With HISS, we obtain for CoFeSi (#62) (at 2.5 GPa) (remark: doubtful: the run may have ended in a false, metastable or unconverged electronic or spin state) a net magnetization of 1.24 μ_B/atom.
Calculations on Zn2Pb5Se2Te5 (#160) with DFT-HSE06 yield a theoretical lowest direct band-gap energy E_dir of 1.157 eV.
With TASK, we obtain for Fe2TiSr3O9 (#123) a net magnetization of 0.53 μ_B/atom.
With DFT-r2SCAN, we obtain for hexagonal palladium monotelluride (+3.38% shear strain between [1-100] and [0001]) a mean nearest-neighbor separation of 2.775 Å, a minimum distance from Te to its nearest neighbors of 2.771 Å and a longest Te–neighbour distance in the first coordination sphere of 2.855 Å.
With DFT-PBEsol, we obtain for FePSe (#14) (+1.5% uniaxial strain along [001]) an average volume per atom of 14.3 Å^3/atom.
Calculations on SnWS2Se2 (#187) with rev-vdW-DF2 yield an enthalpy of formation of -0.35 eV per atom.
With DFT-PBEsol, we obtain for Fe3Co3Pt2 (Fmmm) an enthalpy of formation of -0.08 eV per atom.
Calculations on MgPb4SeTe4 (#139) with B3LYP yield a median optical transition energy of 3.218 eV.
With DFT (LDA), we obtain for C2H6Cl5SeTa (#36) (+1.12% shear strain between [001] and [100]) (remark: doubtful: the cell may not be fully relaxed) a hole eff. mass (directional harmonic avg.) of 4.180 m0.
When Cu2ZnGeSe4 (tetragonal stannite, I-42m) is measured, the density is 5.54 g/cm³ (calculated from X-ray cell). Calculations on copper zinc germanium selenide (#42) with DFT-r2SCAN yield a unit-cell edge length a of 7.890 Å, a b lattice parameter of 7.894 Å, a cell parameter along the c axis of 11.19 Å, a mass density of 5.536 g/cm^3 and a mean nearest-neighbor separation of 2.406 Å.
Experimentally, unstrained AlAs (cubic, F-43m) has a smallest direct gap of 2.95 eV. Calculations on aluminum arsenide (-3% biaxial strain in the (001) plane, other dimensions held) with HSE06@PBE yield a theoretical lowest direct band-gap energy E_dir of 3.251 eV.
Calculations on MoW2Si5C8 (#160) with DFT-PBEsol yield a density of states within about 0.4 eV of the Fermi energy of 0.341 states/eV per atom.
With v2-sregTM, we obtain for InIr2Ta (#123) (on the lattice of TaCo2In) a theoretical energy gap of 0.00 eV.
Calculations on IrTeF (#156) with PET-MAD-S 1.6+D3(BJ) (machine-learned potential) yield an enthalpy of formation of -0.66 eV per atom.
Calculations on K2Sb2TeSe3 (P1) (on the lattice of Rb2Sb2TeSe3) with DFT-HSE06 yield a mean nearest-neighbor separation of 2.805 Å and a ⟨d_NN⟩ (K site, 6-fold coordination) of 3.591 Å.
Calculations on LuLiCs2I6 (#123) (P4/mmm order with 67% unlike pairs) with DFT-HSE06 yield a mass density of 4.613 g/cm^3 and a mean nearest-neighbor separation of 3.217 Å.
With DFT-r2SCAN, we obtain for ordered Sr0.5Ca0.5MoO4 (#82) an average volume per atom of 13.8 Å^3/atom.
With DFT-HSE06, we obtain for Sr5Bi2OSe (P4/mmm) an average volume per atom of 32.1 Å^3/atom.
With DFT-r2SCAN, we obtain for Ag3Zn3La2Sr (#189) an enthalpy of formation of -0.31 eV per atom.
In the lab, CO2 (Pa-3) at ambient pressure shows a volume of 14.82 Å³/atom (150 K, diffraction). Calculations on carbon dioxide-III (#64) (at 2 GPa) with PBEsol+D3 yield an average volume per atom of 11.5 Å^3/atom.
With DFT-r2SCAN, we obtain for AlMo4GeC2 (#187) (on the lattice of Nb4AlGeC2) a bulk modulus of 138 GPa.
Calculations on Mo3Ta5 (#123) with DFT-r2SCAN yield a density of states within about 0.4 eV of the Fermi energy of 0.891 states/eV per atom.
With DFT-r2SCAN, we obtain for Fe5VS8 (#6) an average volume per atom of 15.5 Å^3/atom.
With DFT (LDA), we obtain for ordered BaCaZn0.5Cd0.5 (#38) (remark: doubtful: it relaxed to a cell whose proportions differ from the given one's by over 8%) an average volume per atom of 32.9 Å^3/atom.